Simulation summary

Formula  Symmetry  Case  Functional  Remark  Result  measured
Ti2Si5C7  No. 160  (0001) biaxial strain, ε = -1.5%  DFT (PBEsol)  -  theoretical band gap 0.92 eV  -
WBa2O5  No. 62  (001) biaxial strain, ε = +0.5%  DFT (r2SCAN)  -  theoretical Eg (direct) 3.266 eV  unstrained WBa2O5 (Pnma): band gap 3.9 eV (powder, UV-vis diffuse reflectance)
Al7Ni5  No. 38  -  DFT (PBEsol)  -  near-Fermi-level density of states (DOS, window half-width ≈ 0.4 eV) 0.443 states/eV per atom  -
Ga3Se2S  No. 156  (0001) biaxial strain, ε = -1.5%  rev-vdW-DF2  -  V/N 23.3 A^3/atom  -
Si  C2/m  -  Stillinger-Weber (force field)  -  V/N 21.1 A^3/atom  Si (Fd-3m): volume 20.02 Å³/atom (298 K, diffraction)
CsClF2  No. 166  -  PET-MAD-S 1.6 (machine-learned potential)  -  lowest zone-center optical phonon frequency (negative if imaginary) 45.34 1/cm  -
AlTa2Ti3C2  No. 156  using the Zr3Ta2AlC2 cell parameters  TASK  -  net spin moment 0.14 μ_B/atom  -
D022 NbPd3  I4/mmm  +2.4% biaxial strain in the (001) plane, other dimensions held  DFT (PBEsol)  -  near-Fermi-level density of states (DOS, window half-width ≈ 0.2 eV) 0.504 states/eV per atom; mean Fermi velocity ⟨vF⟩ 4.327 10⁵ m/s; E_strained − E_unstrained 24.85 meV per atom; mean biaxial stress (tension positive) 10.64 GPa  -
XeC2O4F2  No. 12  under 0.5 GPa  PET-OMat-S+D3(BJ) (machine-learned potential)  -  lowest zone-center optical phonon frequency (negative if imaginary) 66.50 1/cm  -
GeSeTe  -  free-standing 2D crystal, in-plane εxx = εyy = +0.5%  DFT (r2SCAN)  without LO-TO splitting  ω_max(Γ) 244 1/cm  -
Al2S3  No. 8  -  GLLB-SC  doubtful  hole conductivity effective mass (directional harmonic mean) 1.254 m₀  -
Sn3FeMn2  No. 65  -  DFT-LDA  without LO-TO splitting  ω_max(Γ) 285 1/cm  -
CaSrBa2Li4P4  No. 12  -1.5% axial strain in the [100] direction  DFT (r2SCAN)  -  hole conductivity effective mass (directional harmonic mean) 0.287 m₀  -
Lu3ScSb4  Pm-3m  +3% uniaxial strain along [111]  rMS-RPBEl  -  R at 589 nm 44.53 %; real part of the complex refractive index at 589 nm 3.723; optical extinction coefficient at a wavelength of 589 nm 2.131; real part of the complex refractive index at 193 nm 1.475; optical extinction coefficient at a wavelength of 193 nm 2.047  -
MnFeCo3Ni3  Amm2  -  DFT (PBEsol)  -  a 3.503 Å; unit-cell parameter b 6.946 Å; cell parameter along the c axis 6.959 Å; theoretical density 9.093 g/cm³; mean nearest-neighbour (NN) spacing 2.441 Å  -
H8P2ClF  F-43m  -  r²SCAN+D3(BJ)  doubtful: it includes the strain energy of another functional's geometry  formation energy from the elements -0.36 eV per atom  -
MnLaO3  No. 74  -  DFT (r2SCAN)  -  theoretical density 6.704 g/cm³; mean nearest-neighbour (NN) spacing 2.071 Å; a 5.504 Å; unit-cell parameter b 7.808 Å; cell parameter along the c axis 5.576 Å; average distance from the Mn site to its 6 nearest neighbors 1.989 Å  MnLaO3 (pseudocubic distorted perovskite, Pnma): density 6.89 g/cm³ (calculated from crystal structure)
wurtzite-stannite ZnCu2GeSe4  -  -  DFT (PBEsol)  -  V/N 21.5 A^3/atom  ZnCu2GeSe4 (I-42m): volume 21.73 Å³/atom (diffraction)
IrCuCs2Br6  No. 225  -  DFT (r2SCAN)  -  V/N 28.8 A^3/atom  -
Ga2Zn3CdAg2S8  No. 1  +1.5% axial strain in the [010] direction  DFT (r2SCAN)  -  hole conductivity effective mass (directional harmonic mean) 0.533 m₀; E_strained − E_unstrained 0.958 meV per atom; uniaxial stress σ (positive in tension) 1.039 GPa  -
Ga3Ni4Ge  No. 146  -  DFT (PBEsol)  -  V/N 12.2 A^3/atom  -
AlCs3F6  No. 139  -  DFT (r2SCAN)  -  E_onset (α = 10 μm⁻¹) 7.993 eV; R at 589 nm 4.247 %; real part of the complex refractive index at 589 nm 1.519; optical extinction coefficient at a wavelength of 589 nm 0.000; real part of the complex refractive index at 193 nm 1.658; optical extinction coefficient at a wavelength of 193 nm 0.000  -
WVO5  No. 15  -  hybrid DFT (HSE06)  doubtful: it includes the strain energy of another functional's geometry  formation energy from the elements -2.19 eV per atom  -
La2Cu2O5  Pbam  +1.6% biaxial strain in the (100) plane  WC  -  theoretical band gap 0.00 eV  -